{"compound": "TaPtSe4", "space_group": "C2/c", "method": "r2SCAN meta-GGA", "remark": "doubtful: it includes the strain energy of another functional's geometry", "energy of formation [eV per atom]": -0.58}
{"compound": "rutile-type tungsten(IV) oxide", "experimental value": "WO2 (P21/c): formation enthalpy -589.9 kJ/mol", "method": "WC", "remark": "doubtful: it includes the strain energy of another functional's geometry", "energy of formation [eV per atom]": -1.92}
{"compound": "GaAl2InO6", "space_group": "R3", "method": "SevenNet-l3i5 (machine-learned potential)", "energy of formation [eV per atom]": -2.31}
{"compound": "Hg4Te3Se", "space_group": "P-43m", "method": "r2SCAN+D3(BJ)-ATM", "energy of formation [eV per atom]": -0.19}
{"compound": "SrZnOS (strontium zinc oxysulfide)", "space_group": "Cmcm", "method": "MACE-MPA-0 (machine-learned potential)", "energy of formation [eV per atom]": -1.85}
{"compound": "Pb3ZrHf2O9", "space_group": "Amm2", "method": "DFT (PBE)", "remark": "doubtful: it includes the strain energy of another functional's geometry", "energy of formation [eV per atom]": -2.56}
{"compound": "tetragonal germanium oxide", "experimental value": "formation enthalpy -2 eV/atom (α, tetragonal)", "method": "revPBE+D3", "remark": "doubtful: it includes the strain energy of another functional's geometry", "energy of formation [eV per atom]": -1.42}
{"compound": "AlIn5As4P2", "space_group": "Pmm2", "method": "WC", "remark": "doubtful: it includes the strain energy of another functional's geometry", "energy of formation [eV per atom]": -0.25}